compound, space group, system, theory, remark, result, lab value
GaAl2B2P5, "Cm, no. 8", +1.5% uniaxial strain parallel to [010], HSE, -, lattice constant a 19.02 Å; lattice constant b 3.614 Å; lattice constant c 5.036 Å; density 2.986 g/cm³; mean distance to the nearest neighbour 2.118 Å; shortest distance from Ga to its first shell of neighbours 2.311 Å, -
Zn2CdMgSe2S2, "C2, no. 5", -0.75% (001) biaxial strain, HSE, -, lattice constant a 12.78 Å; lattice constant b 5.666 Å; lattice constant c 5.761 Å; density 4.343 g/cm³; mean distance to the nearest neighbour 2.424 Å; shortest distance from Se to its first shell of neighbours 2.478 Å, -
Al4N3P, "Pm, no. 6", -, r²SCAN, -, lattice constant a 5.286 Å; lattice constant b 3.276 Å; lattice constant c 5.751 Å; density 3.017 g/cm³; mean distance to the nearest neighbour 1.944 Å; β of the conventional cell 90.52 °, -
LuLaO3, "P3m1, no. 156", -, GGA-PBEsol, -, lattice constant a 3.748 Å; lattice constant c 5.873 Å; density 8.412 g/cm³; mean distance to the nearest neighbour 2.270 Å; shortest distance from La to its first shell of neighbours 2.324 Å; longest distance from La to its first shell of neighbours 2.619 Å, -
CrBaF6, "R-3m, no. 166", +0.5% (0001) biaxial strain, r²SCAN, -, lattice constant a 7.391 Å; lattice constant c 7.086 Å; density 4.508 g/cm³; mean distance to the nearest neighbour 1.948 Å; shortest distance from Cr to its first shell of neighbours 1.827 Å; longest distance from Cr to its first shell of neighbours 1.827 Å, "unstrained CrBaF6 (R-3m): a = 7.328, c = 7.137 Å (diffraction)"
CoHfGe2, "P4/nmm, no. 129", +3% (110) biaxial strain, r²SCAN, -, lattice constant a 3.803 Å; lattice constant c 9.037 Å; density 9.732 g/cm³; mean distance to the nearest neighbour 2.530 Å; shortest distance from Ge to its first shell of neighbours 2.354 Å; longest distance from Ge to its first shell of neighbours 2.925 Å, -
Al2GaScN4, "Cmmm, no. 65", -, r²SCAN, -, lattice constant a 5.957 Å; lattice constant b 8.424 Å; lattice constant c 3.002 Å; density 4.953 g/cm³; mean distance to the nearest neighbour 2.088 Å; shortest distance from Al to its first shell of neighbours 2.107 Å, -
SrClBr, "P4/nmm, no. 129", -, r²SCAN, -, lattice constant a 5.100 Å; lattice constant c 7.196 Å; density 3.601 g/cm³; mean distance to the nearest neighbour 3.103 Å, -
Al5RhCa, "P4/mmm, no. 123", -, GGA-PBEsol, -, lattice constant a 4.265 Å; lattice constant c 6.881 Å; density 3.688 g/cm³; mean distance to the nearest neighbour 2.655 Å, -
In5Sr, "P6/mmm, no. 191", -, r²SCAN, -, lattice constant a 5.206 Å; lattice constant c 7.092 Å; density 6.602 g/cm³; mean distance to the nearest neighbour 3.161 Å; shortest distance from In to its first shell of neighbours 3.005 Å; longest distance from In to its first shell of neighbours 3.933 Å, -
Si5CGe4, "R3m, no. 160", -, r²SCAN, -, lattice constant a 3.776 Å; lattice constant c 46.37 Å; density 3.854 g/cm³; mean distance to the nearest neighbour 2.246 Å; shortest distance from Ge to its first shell of neighbours 2.341 Å; longest distance from Ge to its first shell of neighbours 2.391 Å, -
ZnCd4S4Se, "R3m, no. 160", -, r²SCAN, -, lattice constant a 4.122 Å; lattice constant c 50.63 Å; density 4.828 g/cm³; mean distance to the nearest neighbour 2.492 Å, -
Ga6Se5S, "P3m1, no. 156", at a pressure of 3 GPa, r2SCAN+D3(BJ), -, lattice constant a 3.674 Å; lattice constant c 22.84 Å; density 5.258 g/cm³; mean distance to the nearest neighbour 2.401 Å; shortest distance from Se to its first shell of neighbours 2.421 Å; longest distance from Se to its first shell of neighbours 2.424 Å, -
PdCoSr2N, "P4/mmm, no. 123", -, r²SCAN, -, lattice constant a 5.376 Å; lattice constant c 3.486 Å; density 5.843 g/cm³; mean distance to the nearest neighbour 2.413 Å; mean distance from Sr to its 2 nearest neighbours 2.688 Å, -
Ti6CoSe2, P-62m, -, r²SCAN, -, lattice constant a 6.915 Å; lattice constant c 3.350 Å; density 6.034 g/cm³; mean distance to the nearest neighbour 2.544 Å, -
Co9TiTa2, "P-3m1, no. 164", -3% (0001) biaxial strain, r²SCAN, -, lattice constant a 4.913 Å; lattice constant c 6.299 Å; density 11.86 g/cm³; mean distance to the nearest neighbour 2.449 Å; shortest distance from Co to its first shell of neighbours 2.440 Å; longest distance from Co to its first shell of neighbours 2.563 Å, -
HfScN2, "P4/mmm, no. 123", -, r²SCAN, -, lattice constant a 3.186 Å; lattice constant c 4.499 Å; density 9.146 g/cm³; mean distance to the nearest neighbour 2.249 Å; shortest distance from Sc to another atom 2.249 Å, -
LiGeNO, Pmmn, -, r²SCAN, -, lattice constant a 2.874 Å; lattice constant b 4.020 Å; lattice constant c 5.996 Å; density 5.255 g/cm³; mean distance to the nearest neighbour 1.975 Å, -
SeO2, "Aea2, no. 41", -, r2SCAN+D3(BJ), doubtful, lattice constant a 5.829 Å; lattice constant c 5.853 Å, -
SnGeO2, P4mm, -, rVV10, -, lattice constant a 3.776 Å; lattice constant c 4.711 Å; density 5.520 g/cm³; mean distance to the nearest neighbour 2.164 Å; shortest distance from Sn to its first shell of neighbours 2.248 Å; longest distance from Sn to its first shell of neighbours 2.248 Å, -
η-Ti3N2, R-3m, -, r²SCAN, -, lattice constant a 2.997 Å; lattice constant c 21.50 Å; density 5.113 g/cm³; mean distance to the nearest neighbour 2.089 Å, -
Ga2CuRh4Cr, "P4/mmm, no. 123", -, r²SCAN, -, lattice constant a 4.204 Å; lattice constant c 6.008 Å; density 10.43 g/cm³; mean distance to the nearest neighbour 2.582 Å; shortest distance from Cu to its first shell of neighbours 2.586 Å; longest distance from Cu to its first shell of neighbours 2.586 Å, -
Sn2GeSi5, "P3m1, no. 156", -, r²SCAN, -, lattice constant a 4.051 Å; lattice constant c 13.44 Å; density 3.916 g/cm³; mean distance to the nearest neighbour 2.454 Å, -
Cu2AuSbS4, "I-42m, no. 121", -1% uniaxial strain parallel to [001], r²SCAN, -, lattice constant a 5.549 Å; lattice constant c 10.71 Å; density 5.782 g/cm³; mean distance to the nearest neighbour 2.337 Å; shortest distance from Au to its first shell of neighbours 2.494 Å; longest distance from Au to its first shell of neighbours 2.494 Å, -
V3WAl2C2, P3m1, -, r²SCAN, -, lattice constant a 2.921 Å; lattice constant c 13.21 Å; density 7.057 g/cm³; mean distance to the nearest neighbour 2.202 Å, -
tetragonal WSrO4, -, -, r²SCAN, -, lattice constant a 5.431 Å; lattice constant c 11.93 Å; density 6.330 g/cm³; mean distance to the nearest neighbour 1.918 Å; shortest distance from Sr to its first shell of neighbours 2.578 Å; longest distance from Sr to its first shell of neighbours 2.616 Å, "a = 5.417, c = 11.951 Å (scheelite), density 6.372 g/cm³ (tetragonal, X-ray)"
L12 Pt3Ti, -, at a pressure of 12 GPa, r²SCAN, -, lattice constant a 3.866 Å; density 18.19 g/cm³; mean distance to the nearest neighbour 2.734 Å; shortest distance from Pt to its first shell of neighbours 2.734 Å; longest distance from Pt to its first shell of neighbours 2.734 Å; change in volume -4.109 %, "Pt3Ti (L1_2, Pm-3m) at ambient pressure: a = 3.916 Å"
AlGaIn2Se4, "C2, no. 5", -, r²SCAN, -, lattice constant a 9.880 Å; lattice constant b 8.676 Å; lattice constant c 7.195 Å; density 4.751 g/cm³; mean distance to the nearest neighbour 2.599 Å; β of the conventional cell 133.3 °, -
Cd2K2OSe2, "C2/m, no. 12", +3% (010) biaxial strain, HSE, -, lattice constant a 13.55 Å; lattice constant b 4.182 Å; lattice constant c 7.841 Å; density 4.176 g/cm³; mean distance to the nearest neighbour 2.507 Å; shortest distance from O to its first shell of neighbours 2.133 Å, -
InScN2, "R-3m, no. 166", -, GGA-PBEsol, -, lattice constant a 3.246 Å; lattice constant c 15.54 Å; density 6.597 g/cm³; mean distance to the nearest neighbour 2.260 Å; shortest distance from N to its first shell of neighbours 2.241 Å; longest distance from N to its first shell of neighbours 2.317 Å, -
zinc-blende SiGe, F-43m, +1.2% biaxial strain in the (111) plane, r²SCAN, -, lattice constant a 5.581 Å; density 3.850 g/cm³; mean distance to the nearest neighbour 2.403 Å; shortest distance from Ge to its first shell of neighbours 2.403 Å; longest distance from Ge to its first shell of neighbours 2.421 Å; strain normal to the (111) plane -0.408 %, -
B4P2AsSb, "P-4m2, no. 115", -1.5% uniaxial strain parallel to [001], r²SCAN, -, lattice constant a 3.378 Å; lattice constant c 9.460 Å; density 4.642 g/cm³; mean distance to the nearest neighbour 2.029 Å; shortest distance from B to its first shell of neighbours 1.990 Å; longest distance from B to its first shell of neighbours 2.197 Å, -